DFT results

r2SCAN predicts that MgGaAlSeS₂Te (P1) has a volume of 25.6 Å³ per atom.
PBEsol gives LiGeP (R3m) an elastic constant C33 of 51.09 GPa, an elastic constant C44 of 15.10 GPa, a Poisson's ratio (Hill average) of 0.242, a longitudinal speed of sound in a polycrystal of 4.919 km/s, a transverse speed of sound in a polycrystal of 2.871 km/s and an elastic Debye temperature of 358.7 K.
optPBE-vdW gives ZrSnPtS₆ (P3m1) a bulk modulus of 35 GPa.
MACE-MPA-0 (machine-learned potential) predicts that ordered Hf₀.₅Zr₀.₅Cu₂ (F4̄3m) has a shear modulus (Hill average) of 34.02 GPa, a Young's modulus (Hill average) of 93.19 GPa, an elastic constant C11 of 164.8 GPa, an elastic constant C12 of 96.56 GPa, an elastic constant C44 of 33.94 GPa and a Poisson's ratio (Hill average) of 0.370.
r2SCAN gives CuAl2-type diiron boride (16 GPa) a lowest optical phonon at the zone centre (negative if imaginary) of -57.59 cm⁻¹.
PBEsol+DMFT predicts that V (Im-3m) has a largest lasting moment of a d shell in the paramagnet of 0.324 μB, a largest instantaneous moment of a d shell of 1.928 μB and a mass enhancement of the quasiparticles of 1.347.
r2SCAN gives Ba₃Ca₂Bi₂O₂ (P4̄m2) a density of 5.676 g/cm³, a mean distance to the nearest neighbour of 2.802 Å, a lattice constant a of 5.174 Å, a lattice constant c of 10.29 Å and a mean distance from the Ba site to its 2 nearest neighbours of 2.599 Å.
DSH predicts that Ba2AlNbO6 (Fm-3m) has a calculated smallest direct gap of 5.597 eV.
PET-OMAD-S (machine-learned potential) predicts that ordered Mg₀.₅Zn₀.₅S (R3̄m) has a volume of 22.4 Å³ per atom.
r2SCAN gives La₃As₂ (C2/m) a lattice constant a of 7.495 Å, a lattice constant b of 4.334 Å, a lattice constant c of 10.49 Å, a density of 5.523 g/cm³, a mean distance to the nearest neighbour of 3.007 Å and a mean distance from As to its 6 nearest neighbours of 3.042 Å.
PBEsol predicts that Fe₂CoMn₂Ni (P4mm) (same cell size and shape as Fe₂CoPt₂Ni) (remark: doubtful) has a lowest optical phonon at the zone centre (negative if imaginary) of 74.73 cm⁻¹.
SOGGA11 gives Zr₂As (I4/mmm) (4 GPa) a density of states within about 0.2 eV of the Fermi level of 0.569 states/eV per atom.
r2SCAN gives Ti₃ReCo₂ (P4/mmm) a density of 9.068 g/cm³, a mean distance to the nearest neighbour of 2.597 Å, a lattice constant a of 3.043 Å, a lattice constant c of 8.853 Å and a mean distance from the Co site to its 14 nearest neighbours of 2.769 Å.
revPBE0 predicts that CdZn3Se2Te2 (Cm) (+3.6% biaxial strain in the (001) plane) has a calculated band gap of 2.00 eV.
PET-OMAD-S (machine-learned potential) gives TaNb₅C₃ (Cm) a shear modulus (Hill average) of 106.0 GPa, a Young's modulus (Hill average) of 275.6 GPa, a highest zone-centre vibration of the computed cell of 641.9 cm⁻¹, an energy of mixing from Nb2C and Ta2C in the P-31m structure of -2.826 meV/atom, a Poisson's ratio (Hill average) of 0.300 and a longitudinal speed of sound in a polycrystal of 6.373 km/s.
r2SCAN+D3(BJ)-ATM gives Ca2ZnAl (Cmcm) a formation energy of -0.26 eV per atom.
r2SCAN+D3(BJ) predicts that Ca3Sb2S4Te2 (R-3m) (+0.75% biaxial strain in the (0001) plane) has an energy relative to the unstrained cell of 0.925 meV/atom and a mean in-plane stress, positive in tension of 0.750 GPa.
PBEsol gives Au₈Sn (I4/mmm) (remark: without LO-TO splitting) a highest zone-center phonon of 131 cm⁻¹.
PBEsol gives In₅GaAs₆ (P31m) (remark: without LO-TO splitting) a highest zone-center phonon of 240 cm⁻¹.
vdW-DF2 gives VMoN (P4/nmm) a volume of 11.9 Å³ per atom.
RS-DDH gives SrGeP₂O₈ (C2/m) (uniaxial [010] strain of +0.5%) a calculated band gap of 8.19 eV.
r2SCAN gives BaGa₂O₄ (barium gallate) (P6₃22) an electron effective mass of 0.38 electron masses.
AM05 gives Ti₅Co (Cmmm) a density of states within about 0.2 eV of the Fermi level of 1.375 states/eV per atom.
r2SCAN0 predicts that Zr₂N₂O (I4/mmm) ((001)-plane biaxial strain: -0.8%) has a calculated smallest direct gap of 4.221 eV.
HSE06+D3(BJ) gives Sr₂SCl₂ (P3̄m1) an electron effective mass of 0.54 electron masses.
HSE06 gives SnGeSiN4 (Imma) a calculated band gap of 2.20 eV.
HSE06 predicts that Sr3CaSO3 (Pm-3m) has a calculated band gap of 4.08 eV.
vdW-DF-C09 gives TaNi₂Ga (P4/mmm) a density of states within about 0.2 eV of the Fermi level of 0.682 states/eV per atom and a mean Fermi velocity of 4.729 10⁵ m/s.
AFQMC predicts that NaTlS₃ (Cm) has a cohesive energy of 3.013 eV/atom.
HSE06 predicts that ordered Mg₀.₅Zn₀.₅O (P6₃mc) has a calculated band gap of 3.30 eV. Measurements on Mg0.5Zn0.5O (alloy, P63mc) find a band gap of 4.5 eV (film).
PET-MAD-S 1.6 (machine-learned potential) predicts that TiTaSb (I4/mmm) (remark: without LO-TO splitting) has a highest zone-center phonon of 237 cm⁻¹.
r2SCAN gives chalcopyrite AgInS2 (I-42d) (+1.5% shear strain between [100] and [001]) an energy relative to the unstrained cell of 0.362 meV/atom and a shear stress of 0.318 GPa.